Within GGA-PBEsol, ZrSi2-type HfSi₂ (at 4 GPa) (remark: without LO-TO splitting) is found to have an ω_max(Γ) of 460 1/cm.

ordered In₀.₅Al₀.₂₅Ga₀.₂₅Te [#1] was studied in PET-OMat-S (machine-learned potential) (remark: without LO-TO splitting), where its ω_max(Γ) equals 305 1/cm.

Within HSE12s+SOC, PtSb₂ [#225] (remark: without LO-TO splitting) is found to have an ω_max(Γ) of 131 1/cm. Experiment gives PtSb2 (Pa-3) a highest zone-centre phonon of 202 cm⁻¹ (single crystal, 295 K, far-infrared reflectivity).

Al₅W [#155] (+3.6% uniaxial strain along [1-100]) was studied in EAM (force field) (remark: doubtful: it relaxed to a cell whose proportions differ from the given one's by over 8%; without LO-TO splitting), where its ω_max(Γ) equals 270 1/cm.

Al₇AsInN₅P₂ [#6] (-1% uniaxial strain along [010]) was studied in PET-OMAD-S (machine-learned potential) (remark: without LO-TO splitting), where its ω_max(Γ) equals 726 1/cm.

Ba₂CuSr₂ [#123] was studied in PET-OMat-S (machine-learned potential) (remark: without LO-TO splitting), where its ω_max(Γ) equals 130 1/cm.

ordered GaAs₀.₈P₀.₂ [#44] was studied in PET-OMat-S (machine-learned potential) (remark: without LO-TO splitting), where its ω_max(Γ) equals 339 1/cm.

Within HSE06, ordered Mg₀.₅Cd₀.₅GeAs₂ [#82] (-1% uniaxial strain along [100]) (remark: without LO-TO splitting) is found to have an ω_max(Γ) of 297 1/cm.